Calculated properties

Compound & Space group & System & Theory & Remark & Result & measured \\
\hline
RbKBi2O4 & C2 & (100) surface, 13.1 Å film & r2SCAN & - & electron affinity 2.80 eV & - \\
AuCoO$_{2}$ & R-3m, No. 166 & (11-20) face, 12.9 Å thick & r2SCAN+rVV10 & - & net magnetization 0.22 μ_B/atom & - \\
Ca$_{4}$Cu & P-42$_{1}$c, No. 114 & - & SevenNet-l3i5 (machine-learned potential) & - & formation energy per atom -0.01 eV atom⁻¹ & - \\
NbPd & C2/m, No. 12 & (100) face, 18.1 Å thick & MS1 & - & work function φ 4.25 eV & - \\
Mn2GeSe4 & I-42m & - & r2SCAN & not the ground state & mean atomic volume 26.9 Å3/atom & Mn2GeSe4 (Pnma): volume 23.35 Å³/atom (diffraction) \\
Ta$_{2}$Nb & I4/mmm, No. 139 & (100) face, 11.5 Å thick & HISS+SOC & - & N(E) within ~0.2 eV of E$_{F}$ 0.717 states/eV per atom & - \\
Sn6SiO8 & I-4m2 & - & HSE06 & - & computed largest gap near E$_{F}$ 2.208 eV; computed gap between the highest occupied and lowest unoccupied levels 2.208 eV & - \\
Pd$_{3}$AgO$_{6}$ & Cmmm, No. 65 & - & PBEsol & - & N(E) within ~0.4 eV of E$_{F}$ 0.342 states/eV per atom & - \\
MgCd$_{3}$Hg$_{3}$Te$_{7}$ & Cm, No. 8 & - & HSE06 & - & computed largest gap near E$_{F}$ 0.768 eV; computed gap between the highest occupied and lowest unoccupied levels 0.768 eV & - \\
antifluorite lithium oxide & - & (110) face, 4.9 Å thick & SCAN & - & computed E$_{g}$^dir 3.727 eV & - \\
ordered In$_{0.5}$Al$_{0.5}$Se & C2/c, No. 15 & - & PBEsol & without LO-TO splitting & highest optical phonon frequency at Γ 404 cm⁻¹ & - \\
strontium orthostannate (Sr$_{2}$SnO$_{4}$) & P4$_{2}$/ncm, No. 138 & - & r2SCAN+D3(BJ)-ATM & - & formation energy per atom -2.70 eV atom⁻¹ & - \\
VPd$_{2}$Au & R3m, No. 160 & - & MACE-MPA-0 (machine-learned potential) & without LO-TO splitting & highest optical phonon frequency at Γ 259 cm⁻¹ & - \\
AuCu$_{2}$In & I-4m2, No. 119 & - & r2SCAN & - & lattice parameter a 3.914 Å; unit cell dimension c 8.025 Å & - \\
Ga2AlB2P5 & Cm & - & PET-OMAD-S+D3(BJ) (machine-learned potential) & - & VRH shear modulus G 66.46 GPa; E$_{VRH}$ 165.8 GPa; polycrystalline Poisson's ratio ν (Hill average) 0.247; estimated Vickers hardness (empirical correlation) 10.04 GPa; longitudinal sound velocity v$_{l}$ (polycrystalline) 7.421 km s⁻¹; polycrystalline transverse sound velocity 4.300 km s⁻¹ & - \\
tristrontium aluminate (Sr$_{3}$Al$_{2}$O$_{6}$) & I4/mmm, No. 139 & (101) face, 7.4 Å thick & r2SCAN+D4 & - & electron affinity 1.78 eV & - \\